First-principles data

crystal & symmetry & system & functional & mean atomic volume [Å³ per atom] & measured \\
\hline
Ca5OSe4 & I4/mmm & at 4 GPa & optB88-vdW & 22.4 & - \\
TaMnC$_2$ & Amm2 & - & PET-OMat-S (machine-learned potential) & 9.6 & - \\
Ti$_2$HfSiO$_8$ & Pmmm & at 5 GPa & PBE & 10.4 & - \\
SiTi & Fm$\bar{3}$m & - & LDA & 15.5 & - \\
MoReO$_6$ & P4mm & - & PBE & 13.7 & - \\
thortveitite-type scandium disilicate & - & (001)-plane biaxial strain: +2% & PBE & 12.1 & unstrained Sc2Si2O7 (C2/m): volume = 11.47 Å³/atom (diffraction) \\
ZrWO5 & I4mm & at 6 GPa & PBEsol & 18.6 & - \\
L12 InLa$_3$ & Pm$\bar{3}$m & - & rVV10 & 33.4 & volume = 32.88 Å³/atom (diffraction) \\